First-principles data

- monoclinic K2TeI6 (space group P21/c): DFT (PBE) computed band-gap energy 1.77 eV [measured: optical gap 1.38 eV (optical)]
- BeIn2At4 (space group Fd-3m): r2SCAN+rVV10 computed band-gap energy 0.51 eV
- double perovskite Pb2MgTeO6 (space group R-3): hybrid DFT (HSE06) computed band-gap energy 4.02 eV
- Sr2YOsO6 (space group P21/c): DFT (r2SCAN) computed band-gap energy 0.97 eV